First-principles data

Q: What does DFT-PBEsol give for MoRuTaV (space group F-43m) (remark: doubtful)?
A: The ⟨v_F⟩ is 3.062 10⁵ m/s.

Task: estimate the DFT-PBEsol result for RbMgCl3 (space group Pm-3m).
Answer: total (electronic + ionic) dielectric constant 9.6

Task: estimate the DFT-PBEsol result for SrLi2Te2 (space group I4/mmm) (remark: without LO-TO splitting).
Answer: highest optical phonon frequency at Γ 356 cm-1

Task: estimate the PET-OMAD-S (machine-learned potential) result for Cd6Si2N (space group Fm-3m).
Answer: bulk modulus B_0 77 GPa

Q: What does DFT-PBEsol give for KNaZnTe2 (space group I-4m2)?
A: The cell volume per atom is 30.4 Å3/atom.

Q: What does DFT-PBEsol give for C6Nb5V (space group P-3m1)?
A: The elastic stiffness constant C33 is 545.1 GPa, the elastic stiffness constant C44 is 250.2 GPa, the ν_H is 0.228, the longitudinal wave velocity of the polycrystalline aggregate is 8.879 km/s, the shear sound speed (polycrystalline) is 5.273 km/s and the Debye characteristic temperature from elastic data is 790.1 K.

Q: What does PET-OMat-S (machine-learned potential) give for Ge2Ni2PdPt (space group P4mm)?
A: The bulk modulus B_0 is 172 GPa.

Q: What does DFT-HSE06 give for MgPb3Se2Te2 (space group R3m)?
A: The calculated energy band gap is 0.93 eV.

Q: What does DFT-r2SCAN give for CrN (space group P-62m)?
A: The cell volume per atom is 8.9 Å3/atom.
When CrN (Fm-3m) is measured, the volume is 8.92 Å³/atom (diffraction).

Task: estimate the MACE-MPA-0 (machine-learned potential) result for AuC2Hf4S (space group P-6m2).
Answer: lowest zone-center optical phonon frequency (negative if imaginary) 50.91 cm-1

Q: What does PET-OMat-S (machine-learned potential) give for GaPdRhZn (space group P4mm)?
A: The heat of formation is -0.59 eV per atom.

Q: What does MACE-MPA-0 (machine-learned potential) give for Ti2NbSn (space group Ama2)?
A: The heat of formation is -0.29 eV per atom.